Simulation summary

[r²SCAN] Hg3S4Te2Zn3 (Cm): mean distance from S to its 4 nearest neighbours = 2.510 Å
[r2SCANh+SOC] LaO4Ta (I41/a), +2.4% isotropic strain within the (001) plane: volume = 14.5 Å³/atom [measured: unstrained LaO4Ta (Cmc21): volume 13.72 Å³/atom (diffraction)]
[HISS] NaRb5S2Te (P4/mmm): theoretical band gap = 2.80 eV
[GGA-PBEsol] Ca3O4Pt (I4/mmm): bulk modulus = 118 GPa
[GGA-PBEsol] TiWCAs (P63mc): formation energy = -0.58 eV/atom
[GGA-PBEsol] Ge3Pb2Si (Cm), lattice fixed to that of Sn2SiGe3: lowest optical phonon at the zone centre (negative if imaginary) = 30.65 cm⁻¹
[PET-MAD-S 1.6+D3(BJ) (machine-learned potential)] As5Ga6P (P3m1): formation energy = -0.44 eV/atom
[mBEEF] Bi2CaS4 (R-3m) (remark: doubtful: it includes the strain energy of another functional's geometry): formation energy = -0.89 eV/atom